CsK2BS3 (space group Pmmn) was studied in DFT-HSE06, where its calculated least direct gap equals 3.82 eV and its calculated band gap with spin-orbit coupling equals 3.53 eV.
Within DFT-r2SCAN, barium strontium ruthenium oxide (Ba4SrRu3O12) (space group P63mc) is found to have a field gradient Vzz (Sr) of -5.54 ×10²¹ V/m², a field gradient's asymmetry (Sr) of 0.00, a quadrupole coupling size (Sr) of 40.8 MHz and a highest NQR line (Sr) of 6.80 MHz.
AuScAs2O7 (space group C2) was studied in DFT-r2SCAN, where its quadrupole coupling size (As) equals 92.2 MHz and its highest NQR line (As) equals 51.0 MHz.
ZrPtZnIn intermetallic (space group F-43m) was studied in DFT-r2SCAN, where its nearest neighbours (Pt–In) equals 2.85 Å, its nearest neighbours (Zr–Pt) equals 2.85 Å and its nearest neighbours (Zr–Zn) equals 2.85 Å.
Within r2SCAN+rVV10, C6H8AgBF4N4 (space group P-1) is found to have a hole mass (at 4° from [110]) of 0.97 m_e and a hole mass (at 28° from [1−10]) of 8.3 m_e.
strontium scandium gallium oxide (Sr2ScGaO5) (space group Cmc21) was studied in DFT-r2SCAN, where its shear modulus equals 48.0 GPa, its Young's modulus equals 122 GPa, its Poisson ratio equals 0.27, its density equals 5.01 g/cm³, its hydrostatic bulk modulus equals 83.0 GPa and its universal anisotropy index equals 2.3.
Experimentally, TlClO4 (Pnma) has a bulk modulus of 18 GPa. Within DFT-r2SCAN, TlClO4 (space group Pnma) is found to have a bulk modulus of 21 GPa.
Within DFT-r2SCAN, Zr4SiC2 (space group Cmcm) is found to have a resistivity times mean free path along worst axis of 25.8 ×10⁻¹⁶ Ω m².
vanadium zinc aluminum carbide (V4ZnAlC2) (space group P-6m2) was studied in DFT-r2SCAN, where its bulk modulus equals 177 GPa.
YPt3Ga3 intermetallic (space group R-3) was studied in DFT-r2SCAN, where its volume equals 18 Å³/atom.
Within DFT-r2SCAN, Zr2ZnGa (space group P21/m) is found to have a colour CIELAB (L*) of 71, a colour CIELAB (a*) of 1, a colour CIELAB (b*) of 5 and a colour CIELAB (C*) of 5.
When Ba2MnReO6 (Fm-3m) is measured, the saturation moment per atom is 0.391 μB. Within r2SCAN+U, double perovskite Ba2MnReO6 is found to have a net magnetic moment of 0.4 μB/atom.
Sc3ZrTi intermetallic (space group Amm2) was studied in DFT-r2SCAN, where its net magnetic moment equals 0.0 μB/atom.
Within DFT-r2SCAN, TiTaCr intermetallic (space group Amm2) is found to have a formation energy of 0.1 eV/atom.
hematophanite (Pb4Fe3O8Cl) was studied in r2SCAN+U, where its mean Bader basin volume (Pb) equals 20.9 Å³, its mean Bader basin volume (Fe) equals 8.1 Å³, its mean Bader basin volume (O) equals 12.6 Å³ and its mean Bader basin volume (Cl) equals 28.2 Å³.
Within DFT-r2SCAN, lanthanum iron boride (La3Fe8B6) (space group Fmmm) is found to have an electrons per atom (filled shells, La 5d) of 2.3, a band centre from the Fermi level (filled shells, La 5d) of -3.06 eV, an electrons per atom (filled shells, La 4f) of 0.2, a band centre from the Fermi level (filled shells, La 4f) of -2.13 eV, an electrons per atom (filled shells, Fe 3d) of 6.7 and a band centre from the Fermi level (filled shells, Fe 3d) of -2.74 eV.
Within DFT-r2SCAN, LaYAl6 intermetallic (space group R3m) is found to have a reflectance (450 nm) of 65 %, a reflectance (550 nm) of 63 %, a reflectance (633 nm) of 62 % and a reflectance (650 nm) of 62 %.
Sr3Au4Al4 intermetallic (space group Immm) was studied in DFT-r2SCAN, where its unscreened plasma energy of free electrons equals 3.95 eV, its least unscreened plasma energy over polarisations equals 3.67 eV, its lowest plasmon equals 12.91 eV, its plasmonic quality −ε1/ε2 at 633 nm equals 0.33, its sunlight absorbed by an opaque piece equals 41 % and its daylight through a 10 nm film equals 36 %.
Within DFT-r2SCAN, palladium telluride (Pd3Te2) (space group P21/m) is found to have a nearest neighbours (Pd–Te) of 2.64 Å.
Within DFT-r2SCAN, Zr12AgIn3 intermetallic (space group P4/mmm) is found to have a plasma frequency of 3.06 eV, a rms Fermi velocity of 2.84 ×10⁵ m/s, a resistivity times mean free path of 16.4 ×10⁻¹⁶ Ω m², a lowest plasma frequency of 2.99 eV, a highest plasma frequency of 3.09 eV and a resistivity times mean free path along best axis of 15.7 ×10⁻¹⁶ Ω m².
Within r2SCAN+rVV10, Cs2NaYbBr6 double perovskite is found to have a nearest neighbours (Yb–Br) of 2.73 Å, a nearest neighbours (Na–Br) of 2.84 Å and a nearest neighbours (Cs–Br) of 3.94 Å.
Within r2SCAN+rVV10, Cd2BiI (space group I-42d) is found to have a mean electron effective mass of 0.05 m_e.
CaMg3Rh4 intermetallic (space group P4/mmm) was studied in DFT-r2SCAN, where its interband ε2 (0.5 eV) equals 56, its interband ε2 (0.75 eV) equals 39, its interband ε2 (1 eV) equals 23, its interband ε2 (1.25 eV) equals 13, its interband ε2 (1.5 eV) equals 10 and its interband ε2 (2 eV) equals 11.
Within r2SCAN+rVV10, the 193Ir Mössbauer spectrum of Ba8IrCu2 (space group C2/m) is found to have an isomer shift against Ir metal (Ir) of 3.35 mm/s.